Simulation summary

With r²SCAN+rVV10, we obtain for As5CuSn3 (C2/c) a volume of 26.8 Å³ per atom.
Calculations on BaCuFeO3 (P4/nmm) with r²SCAN+U yield a volume of 14.2 Å³ per atom.
Calculations on F2NReSeY (P-1) with r²SCAN+rVV10 yield a volume of 16.0 Å³ per atom.
Calculations on Cu4I2O (C2/m) with r²SCAN+rVV10 yield a volume of 22.5 Å³ per atom.
With r²SCAN+rVV10, we obtain for Au3LaNi2Sb4 (R-3m) a volume of 21.2 Å³ per atom.
With r²SCAN, we obtain for Mn8ScTi3 (Cm) a volume of 14.8 Å³ per atom.
With r²SCAN+rVV10, we obtain for InMgPdSb3 (R3m) a volume of 26.6 Å³ per atom.
With r²SCAN, we obtain for antifluorite Be2C a volume of 6.7 Å³ per atom. Experiment gives Be2C (Fm-3m) a volume of 6.77 Å³/atom (diffraction).
Calculations on CrMnTe3Zn (R3m) with r²SCAN+rVV10 yield a volume of 25.2 Å³ per atom.
With r²SCAN, we obtain for Cu2Cd2O5 (C2/c) a volume of 12.6 Å³ per atom.
With r²SCAN+U, we obtain for HfO4W (P21) a volume of 12.2 Å³ per atom.
Calculations on CoGeMoSe6 (P1) with r²SCAN+rVV10 yield a volume of 22.6 Å³ per atom.
Calculations on LaN3Sc2 (P63/mmc) with r²SCAN yield a volume of 16.5 Å³ per atom.
Calculations on Fe4Ge3 (Cmcm) with r²SCAN yield a volume of 14.1 Å³ per atom.
With r²SCAN+rVV10, we obtain for As2CdSn2 (C2) a volume of 29.3 Å³ per atom.
With r²SCAN+rVV10, we obtain for SiP2N4S (Pmmn) a volume of 15.5 Å³ per atom.
Calculations on Ni2O5Y2 (I4/mmm) with r²SCAN+U yield a volume of 12.6 Å³ per atom.
Calculations on Nb2TaTe5 (C2/m) with r²SCAN+rVV10 yield a volume of 26.1 Å³ per atom.
Calculations on Ti2(CN2)3 (P6322) with r²SCAN yield a volume of 11.8 Å³ per atom.
With r²SCAN, we obtain for Ag2Cl3Li (P-3m1) a volume of 19.9 Å³ per atom.
With r²SCAN, we obtain for Mn4N3 (R-3m) a volume of 10.1 Å³ per atom.
With r²SCAN, we obtain for AlMgN3Sr2 (P-1) a volume of 15.1 Å³ per atom.
Calculations on perovskite GdMnO3 with r²SCAN+U yield a volume of 11.7 Å³ per atom. In experiments on it, the volume is 11.59 Å³/atom (diffraction).
Calculations on CoGeSm (P4/nmm) with r²SCAN yield a volume of 19.4 Å³ per atom.